Simulation summary

Task: estimate the DFT-PBEsol result for Li2CN2 [I4/mmm, tetragonal].
Answer: mean electron effective mass 0.74 m_e

Q: What does r2SCAN+D3(BJ)-ATM give for C3H9ClSi [P21/m]?
A: The mean electron effective mass is 0.54 m_e.

Task: estimate the AK13 result for Cu6NbVTe8 [P-4m2, tetragonal] (remark: doubtful).
Answer: mean electron effective mass 1.57 m_e

Q: What does mTASK give for KNaZnCdSbP [P3m1, trigonal]?
A: The mean electron effective mass is 0.13 m_e.

Q: What does HSE12 give for monoclinic Cu2SiS3 (+1.5% biaxial strain in the (001) plane)?
A: The mean electron effective mass is 0.27 m_e.

Q: What does DFT-PBEsol give for CdBe2S2Se [R3m, rhombohedral]?
A: The mean electron effective mass is 0.23 m_e.

When GaAs (phase not stated) is measured, the electron mass is 0.07 m_e (2.5e+18 carriers per cm³, 4.2 K, Shubnikov-de Haas effect).
Q: What does DFT-PBEsol give for wurtzite GaAs [P63mc]?
A: The mean electron effective mass is 0.03 m_e.

Task: estimate the DFT-PBEsol result for CsRbK2Sr4Bi4 [I4mm, tetragonal] (-0.8% biaxial strain in the (001) plane).
Answer: mean electron effective mass 0.16 m_e

Q: What does r2SCAN+D3(BJ) give for Sc2S3 [Fddd, orthorhombic] (+2.4% biaxial strain in the (001) plane) (remark: doubtful)?
A: The mean electron effective mass is 0.50 m_e.

Q: What does DFT-PBEsol give for Zn3In2Se6 [R3] (+1.5% uniaxial strain along [11-20])?
A: The mean electron effective mass is 0.09 m_e.

Task: estimate the DFT-PBEsol result for H4Hg2N2BrCl [Pmm2, orthorhombic] (+2.4% biaxial strain in the (001) plane, other dimensions held).
Answer: mean electron effective mass 0.53 m_e

Q: What does r2SCAN+rVV10 give for C12H12N2Te2 [P-1, triclinic] (+3% uniaxial strain along [001], other dimensions held)?
A: The mean electron effective mass is 1.16 m_e.

Q: What does DFT-r2SCAN give for Pb3Sn3S4Se2 [P3m1, trigonal] (remark: doubtful: the gap is so narrow that the bands may be inverted)?
A: The mean electron effective mass is 0.27 m_e.

Q: What does WC give for Sr2MgTe3 [P-3m1]?
A: The mean electron effective mass is 0.36 m_e.

Q: What does DFT-HSE06 give for K2CdSiTe4 [Fmm2] (+2.25% biaxial strain in the (010) plane, other dimensions held) (remark: doubtful)?
A: The mean electron effective mass is 0.67 m_e.

Q: What does DFT-r2SCAN give for BaSnSb2O8 [C2/m]?
A: The mean electron effective mass is 0.41 m_e.

Task: estimate the PBEsol+U result for InNiF3 [Pm-3m].
Answer: mean electron effective mass 0.78 m_e

Task: estimate the DFT-HSE06 result for Li2SnF6 [P321, trigonal] (+1% biaxial strain in the (10-10) plane).
Answer: mean electron effective mass 0.75 m_e

Task: estimate the DFT-PBEsol result for In2Al4As5P [P3m1].
Answer: mean electron effective mass 0.09 m_e

Task: estimate the PBEsol+D3 result for SrAsH [R3m, rhombohedral] (+1.5% biaxial strain in the (0001) plane, other dimensions held).
Answer: mean electron effective mass 0.36 m_e

Q: What does WC give for Pb2Zn3S2Se3 [Imm2] (remark: doubtful: the gap is so narrow that the bands may be inverted)?
A: The mean electron effective mass is 1.37 m_e.

Q: What does DFT-PBEsol give for LaGaN2 [P3_121, trigonal] (-1.2% uniaxial strain along [0001])?
A: The mean electron effective mass is 0.99 m_e.

Q: What does DFT-PBEsol give for Cd2PbS3 [P-3m1, trigonal] (on the lattice of Mg2PbS3) (remark: doubtful: the gap is so narrow that the bands may be inverted)?
A: The mean electron effective mass is 0.22 m_e.

Task: estimate the DFT-PBEsol result for Rb2PtC6N6 [P-31m] (on the lattice of K2PtC6N6).
Answer: mean electron effective mass 4.71 m_e

Q: What does rVV10 give for C4H5N3O2 [P1, triclinic]?
A: The mean electron effective mass is 2.45 m_e.

Task: estimate the DFT-PBEsol result for Cs2SrTe2O8 [R-3m, rhombohedral].
Answer: mean electron effective mass 0.46 m_e

Q: What does rVV10 give for SiH2Br2 [C2/c, monoclinic] (at 6 GPa)?
A: The mean electron effective mass is 0.44 m_e.

Task: estimate the DFT-PBEsol result for K3RbMgP2 [R3m, rhombohedral] (on the lattice of K3RbCdP2).
Answer: mean electron effective mass 0.22 m_e

Task: estimate the AM05 result for Na2H2Te [C2/c, monoclinic] (remark: doubtful).
Answer: mean electron effective mass 0.32 m_e

Task: estimate the optB88-vdW result for CH4N2O [P21212].
Answer: mean electron effective mass 1.02 m_e

Experiment gives CdSe (F-43m) an electron mass of 0.119 m_e (film, doped, 10.5 nm, 4.2 K, cyclotron resonance).
Q: What does DFT-PBEsol give for zinc-blende CdSe?
A: The mean electron effective mass is 0.05 m_e.

Q: What does r2SCAN+rVV10 give for C12H28NiP2Se4 [P21/c] (at 3 GPa)?
A: The mean electron effective mass is 2.30 m_e.